DFT results

At the HSE06@PBE level, Cd2ZnTe3 (space group Imm2) shows a calculated smallest direct gap of 1.511 eV. According to MACE-MPA-0 (machine-learned potential), a H_i× center in zinc-blende AlN (54-atom simulation cell, Al-rich chemical potentials) has a formation energy of 1.70 eV. At the PBE level, triclinic Li2NiW2O8 (space group P-1) shows a largest spin moment on one atom of 1.569 μB. In the lab, it shows an ordered moment of 1.8 μB (for Ni, at 1.5 K, by neutron diffraction, on a powder). According to PET-OMat-S (machine-learned potential), tetragonal Fe7CoNi6 (space group P4/mmm) has a bulk modulus of 164 GPa.